Calculated properties

According to PBEsol, VTaNb2N4 [P-6m2] (P-6m2 ordering, 18% unlike pairs) has a volume per atom of 10.1 Å3/atom.
According to PBEsol, Pb2STe [P4/nmm] (at 1.5 GPa) has a volume per atom of 28.7 Å3/atom.
At the PBEsol level, MgCdSeTe [P3m1] shows a volume per atom of 30.5 Å3/atom.
According to PET-OMAD-S+D3(BJ) (machine-learned potential), MgZn2S3 [P3m1] ((0001)-plane biaxial strain: +2%) has a volume per atom of 20.2 Å3/atom.
In the lab, SnO2 (P42/mnm) shows a volume of 11.92 Å³/atom (diffraction). At the PBEsol level, rutile SnO2 [P4_2/mnm] shows a volume per atom of 12.2 Å3/atom.
At the PBEsol level, 6H-RbMgF3 ((0001)-plane biaxial strain: +1.2%) shows a volume per atom of 14.2 Å3/atom.
At the SevenNet-0 (machine-learned potential) level, Ga3V3N8 [P-6] shows a volume per atom of 13.5 Å3/atom.
When Se (P21/c) is measured, the volume is 29.25 Å³/atom (150 K, diffraction). At the PBE+D3(BJ) level, Se [Pm-3m] (started as Pm-3m) shows a volume per atom of 21.8 Å3/atom.
According to PET-OMAD-S (machine-learned potential), PdNiSi2 [Pmn2_1] ((010)-plane biaxial strain: -3.6%) has a volume per atom of 12.9 Å3/atom.
Measurements on YN (Fm-3m) find a volume of 14.65 Å³/atom (diffraction). At the PBE level, YN [P6_3/mmc] (P63/mmc starting geometry) shows a volume per atom of 17.2 Å3/atom.
According to LDA, Pb3SnSeTe3 [P4/mmm] (+1% [110] uniaxial strain) has a volume per atom of 30.7 Å3/atom.
According to LDA, ScB5As6 [Amm2] has a volume per atom of 15.5 Å3/atom.
At the PBE level, GaAlP2 [P3m1] shows a volume per atom of 20.9 Å3/atom.
According to PBEsol, Rb4TiPtBr12 [P-3m1] has a volume per atom of 32.1 Å3/atom.
At the MACE-MPA-0+D3(BJ) (machine-learned potential) level, ScPb2NbO6 [P4/mmm] shows a volume per atom of 13.7 Å3/atom.
In experiments on Li2SiO3 (Cmc21), the volume is 9.83 Å³/atom (298 K, diffraction). According to PBEsol, Li2SiO3 [Cmc21] has a volume per atom of 9.8 Å3/atom.